Simulation summary

SbNbSe2Te2 (P-6m2) by PBE+D3(BJ) -> mean atomic volume 24.2 A^3/atom
NiPdRh4S8 (F-43m), at a pressure of 6 GPa by GGA-PBE -> mean atomic volume 16.3 A^3/atom
In2BAsSb2 (Pm) by r²SCAN -> mean atomic volume 26.9 A^3/atom
In2AsSb (P-4m2), +1% (001) biaxial strain by GGA-PBEsol -> mean atomic volume 31.6 A^3/atom
Ge2Zn3As2O2 (I4/mmm) by GGA-PBEsol -> mean atomic volume 15.3 A^3/atom
scandium aluminate (C2/m), +1.6% (001) biaxial strain by GGA-PBEsol -> mean atomic volume 11.5 A^3/atom [measured: unstrained ScAlO3 (Pnma): volume = 9.30 Å³/atom (293 K, diffraction)]
TaTi2VSi4 (Pmmm), -1.2% (001) biaxial strain by GGA-PBE -> mean atomic volume 14.4 A^3/atom
Sr3MgPtO6 (R-3c) by GGA-PBE -> mean atomic volume 14.0 A^3/atom [measured: volume = 13.56 Å³/atom (293 K, diffraction)]